Computed values

- Ni6Si2Ge [P-6], at 15 GPa: GGA-PBEsol calculated band gap 0.00 eV
- BiSbTe3 [R3m]: r2SCAN+rVV10 formation energy from the elements -0.20 eV per atom
- TlLuO2 [R-3m]: GGA-PBEsol calculated band gap 1.00 eV
- CdCl2-type NiCl2 [R-3m]: PBE0 magnetic moment per atom 0.67 μB/atom
- TiSnS4 [P-6m2]: r2SCAN+rVV10 atomic volume 21.1 Å3/atom
- SnGe3O8 [Cmmm], -4.5% uniaxial strain along [001], other dimensions held: GGA-PBE average distance from each atom to its closest neighbor 1.884 Å, shortest Sn–neighbor distance in the first coordination shell 1.999 Å, maximum first-shell bond length around tin 2.070 Å
- Ag3Sb [Pmmn]: GGA-PBEsol atomic volume 18.6 Å3/atom; vs experimental value: volume 19.03 Å³/atom (diffraction)
- Ni3Pd [P63/mmc]: MEAM (force field) (remark: without LO-TO splitting) ω_max(Γ) 272 1/cm
- TaWNb [Amm2]: r²SCAN atomic volume 17.2 Å3/atom
- GeSi2 [Imm2]: r²SCAN calculated band gap 0.74 eV
- Ta2Ru3Co3 [Pmmm]: GGA-PBE length of lattice vector a 3.763 Å, b lattice parameter 3.796 Å, c-axis lattice parameter 7.542 Å, ρ_calc 12.98 g cm⁻³, average distance from each atom to its closest neighbor 2.640 Å, shortest Co–neighbor distance in the first coordination shell 2.626 Å
- Hf2ZrTiO8 [Pm], -3% biaxial strain in the (001) plane: GGA-PBEsol maximum first-shell bond length around hafnium 2.207 Å, perpendicular strain ε_⊥ along the (001) normal 3.564 %
- alumotantite (AlTaO4): GGA-PBEsol atomic volume 10.0 Å3/atom; vs experimental value: volume 10.06 Å³/atom (diffraction)
- WGeSi [Cm]: SevenNet-l3i5 (machine-learned potential) G_VRH 91.58 GPa, Hill Young's modulus E_H 238.4 GPa, Poisson's ratio (Hill) 0.302, polycrystalline longitudinal sound velocity 5.458 km/s, S-wave velocity of the polycrystalline material 2.909 km/s, Debye temperature (elastic) 396.3 K
- ScGaN2 [Cm]: RPBE formation energy from the elements -1.05 eV per atom
- Li6AsO5Cl [F-43m]: HSE06@PBE calculated band gap 5.66 eV